Within rev-vdW-DF2, a 2D form of AlIn₂Se₃ in P1 (N = 2 layers) (remark: doubtful) is found to have a m_h* (harmonic average over directions) of 2.601 m0.

Within DFT (PBEsol), Cd₆Mg₃S₂Te₈Zn in P1 (remark: doubtful: it relaxed to a cell whose proportions differ from the given one's by over 8%) is found to have a m_h* (harmonic average over directions) of 0.441 m0 and a mixing energy relative to Mg₂Cd₃STe₄ and Zn₂Cd₃STe₄ in the Imm2 structure of 1.240 meV atom⁻¹.

Within HSE06+D3(BJ), Al₅GaSe₆ in Cm is found to have a m_h* (harmonic average over directions) of 0.391 m0, a VRH shear modulus G of 21.70 GPa, a polycrystalline Young's modulus (Hill) of 54.27 GPa, a highest zone-center phonon frequency of the computed cell of 473.6 cm⁻¹, a mixing energy relative to GaSe and AlSe in the R3̄m structure of -4.232 meV atom⁻¹ and a Hill-averaged Poisson ratio of 0.250.

Ga₂S₃Se₂ in Cm was studied in HLE17 (remark: doubtful), where its m_h* (harmonic average over directions) equals 1.722 m0.

A sheet of Mg2Al2Se3Te2 in P-3m1 (1 layer) was studied in r2SCAN+D3(BJ), where its m_h* (harmonic average over directions) equals 0.560 m0.

BaSrAgSbO6 in I-4 was studied in DFT-LDA, where its m_h* (harmonic average over directions) equals 1.626 m0.

Within HLE16, AgBr₄H₂Rb in I222 (remark: doubtful) is found to have a m_h* (harmonic average over directions) of 2.806 m0.

AlN₂Y in P4/mmm was studied in DFT (PBEsol), where its m_h* (harmonic average over directions) equals 0.229 m0 and its mixing energy relative to YN and AlN in the Fm3̄m structure equals 453.2 meV atom⁻¹.

Within DFT (PBEsol), Nb₂O₆Sr in Pbam (remark: doubtful) is found to have a m_h* (harmonic average over directions) of 1.632 m0.

Within r2SCAN+rVV10, Li2PbMnCl6 in R-3 is found to have a m_h* (harmonic average over directions) of 0.951 m0 and a largest atomic spin magnetic moment of 4.546 μB.

Within N12, LiRhSe2 in P-3m1 is found to have a m_h* (harmonic average over directions) of 0.609 m0, a VRH shear modulus G of 35.40 GPa, a polycrystalline Young's modulus (Hill) of 89.25 GPa, a single-crystal elastic constant C11 of 142.0 GPa and a single-crystal elastic constant C12 of 50.62 GPa.

2H-S₂W was studied in r2SCAN+D3(BJ), where its m_h* (harmonic average over directions) equals 0.641 m0. Experimentally, S2W (single-layer 2H, P63/mmc) has a hole mass of 0.45 m_e (monolayer, doped, 85 K, ARPES).

GeHfO₈SiSn in Imm2 was studied in DFT (PBEsol), where its m_h* (harmonic average over directions) equals 1.585 m0, its VRH shear modulus G equals 101.2 GPa, its polycrystalline Young's modulus (Hill) equals 262.6 GPa, its highest zone-center phonon frequency of the computed cell equals 851.6 cm⁻¹, its Hill-averaged Poisson ratio equals 0.298 and its longitudinal acoustic velocity (polycrystalline average) equals 7.123 km/s.

CFFrO₃Pb in P6̄m2 was studied in r2SCAN+rVV10, where its m_h* (harmonic average over directions) equals 0.840 m0.

Within DFT-LDA, a sheet of SnZnS2 in Cm (2 layers) is found to have a m_h* (harmonic average over directions) of 4.149 m0.

F₂NiS₅Se in P1 was studied in r2SCAN+rVV10 (remark: doubtful), where its m_h* (harmonic average over directions) equals 1.242 m0.

CdNaPS₄ in I4̄ was studied in r2SCAN meta-GGA, where its m_h* (harmonic average over directions) equals 1.625 m0.

Within r2SCAN meta-GGA, F₅NiY in C2/c (remark: not the ground state; doubtful) is found to have a m_h* (harmonic average over directions) of 8.089 m0.

BaGeLi₂O₄ in I4̄2m was studied in r2SCAN meta-GGA (remark: doubtful), where its m_h* (harmonic average over directions) equals 1.240 m0.

Within r2SCAN meta-GGA, GeHgMgP₄Pb in I4̄ is found to have a m_h* (harmonic average over directions) of 0.112 m0, a VRH shear modulus G of 30.92 GPa, a polycrystalline Young's modulus (Hill) of 79.85 GPa, a single-crystal elastic constant C11 of 94.31 GPa, a single-crystal elastic constant C12 of 50.94 GPa and a single-crystal elastic constant C13 of 50.39 GPa.

MgPb₆S₇ in C2/m was studied in r2SCAN meta-GGA, where its m_h* (harmonic average over directions) equals 0.286 m0.

Al₂Ga₃NP₄ in Cm was studied in DFT (PBEsol), where its m_h* (harmonic average over directions) equals 0.261 m0, its VRH shear modulus G equals 54.09 GPa, its polycrystalline Young's modulus (Hill) equals 136.5 GPa, its Hill-averaged Poisson ratio equals 0.262 and its theoretical Vickers hardness (H_v, empirical model) equals 8.167 GPa.

Within TM, CdZn4SeTe4 in R3m is found to have a m_h* (harmonic average over directions) of 0.272 m0.

Sc4SiGe3O14 in P1 was studied in DFT (PBEsol), where its m_h* (harmonic average over directions) equals 1.630 m0 and its mixing energy relative to Sc₂Si₂O₇ and Sc₂Ge₂O₇ in the P21/c structure equals 2.779 meV atom⁻¹.

AuLiP₂ in C2/m was studied in r2SCAN meta-GGA, where its m_h* (harmonic average over directions) equals 0.291 m0.

Within r2SCAN meta-GGA, Ba2CPNBr2 in Cm (remark: doubtful) is found to have a m_h* (harmonic average over directions) of 1.892 m0.

Within DFT-LDA, LiYF4 in I41/a (remark: doubtful) is found to have a m_h* (harmonic average over directions) of 8.288 m0.

AgF₅HSb in I4mm was studied in WC, where its m_h* (harmonic average over directions) equals 1.400 m0.

Within MS1, a 2D form of I₂Mg in R3̄m (N = 2 layers) is found to have a m_h* (harmonic average over directions) of 0.737 m0.

Within r2SCAN meta-GGA, FLuO in R3̄m is found to have a m_h* (harmonic average over directions) of 1.644 m0.

Within r2SCAN meta-GGA, Ba₂Br₃Cl₄Cs₄I in Amm2 (remark: doubtful) is found to have a m_h* (harmonic average over directions) of 2.988 m0.

Fr2VOF5 in I4mm was studied in r2SCAN meta-GGA (remark: doubtful), where its m_h* (harmonic average over directions) equals 4.128 m0.